Simulation summary

formula, symmetry, system, functional, remark, result, experiment
InAs, P42/mnm, "(001) surface, 10.8 Å film", DFT-LDA, doubtful: the gap is so narrow that the bands may be crossed or inverted, calculated smallest direct gap 0.090 eV, "bulk InAs (zinc blende, F-43m): band gap 0.42 eV"
Ni₃Pd₃Sn₂, "Pmmm, orthorhombic", "neutral antisite Ni on the Pd sublattice (next to 4 Ni, 4 Pd and 4 Sn), 32-atom simulation cell, with respect to the elemental phases", r2SCAN+rVV10, -, formation energy 0.58 eV, -
tavorite FFeLiO₄S, "P-1, triclinic", "neutral S vacancy, 32-site supercell", HSE06 hybrid DFT, doubtful: a reported test of magnetic order or of stability may not show what is said of it, net spin moment of the cell 0.000 μB; largest spin moment on one atom 4.095 μB, -
V-phase AlSc₂Si₂, -, "(100) surface plane, thickness t = 19.6 Å", HSE06 hybrid DFT, -, work function 3.60 eV, -